DFT results

RhSn (P213), -0.5% uniaxial strain along [110] by r²SCAN => atomic volume 17.1 Å³/atom; vs observed: unstrained RhSn (P213): volume = 16.90 Å³/atom (diffraction)
Li4Cd2SnGeS8 (Pm), at 2 GPa by r²SCAN => atomic volume 21.1 Å³/atom
GeSc2Se2Te2 (I-4m2) by revPBE (remark: doubtful: so small a gap may close between the k-points) => theoretical VBM–CBM gap 0.05 eV
TaS2, two-dimensional (2D) nanosheet, biaxial in-plane strain ε = +2% by GGA-PBE => lowest optical-branch frequency at the BZ center (negative for an imaginary mode) 207.8 cm⁻¹
NiCoSi (P3m1) by vdW-DF (remark: doubtful: it includes the strain energy of another functional's geometry) => formation energy from the elements -0.24 eV atom⁻¹
Sn2CdIn (Fm-3m) by GGA-PBEsol (remark: doubtful: it includes the strain energy of another functional's geometry) => formation energy from the elements 0.09 eV atom⁻¹
Ba4Ti3O10 (Cmce), -1.5% uniaxial strain along [010] by GGA-PBEsol => atomic volume 13.5 Å³/atom
CuAl2 (P-3m1), (0001)-plane biaxial strain: +1% by GGA-PBEsol => atomic volume 14.6 Å³/atom; vs observed: unstrained CuAl2 (I4/mcm): volume = 14.96 Å³/atom (diffraction)
ordered Rb0.5Na0.5LiO (Pmn21), +2.4% uniaxial deformation along [001], cell otherwise fixed by PBE0@PBE => theoretical minimum direct band gap 3.766 eV
ordered PbZr0.5Ti0.5O3 (Pmm2) by GGA-PBE (remark: doubtful: it includes the strain energy of another functional's geometry) => formation energy from the elements -2.37 eV atom⁻¹
ordered PbSe0.5Te0.5 (R-3m), (0001)-plane biaxial strain: -1% by GGA-PBE (remark: without LO-TO splitting) => highest Γ-point phonon frequency 120 cm⁻¹
27R-SiC, (0001)-plane biaxial strain: -0.5% by GGA-PBEsol => unit-cell edge length a 3.065 Å, unit-cell edge length c 68.11 Å, calculated density 3.245 g/cm^3, nearest-neighbor distance averaged over all atoms 1.879 Å, shortest center-to-vertex distance in the Si coordination polyhedron 1.878 Å, first-shell Si bond distance (max.) 1.894 Å; vs observed: unstrained SiC (27R, R3m): a = 3.08, c = 68 Å, density = 3.21 g/cm³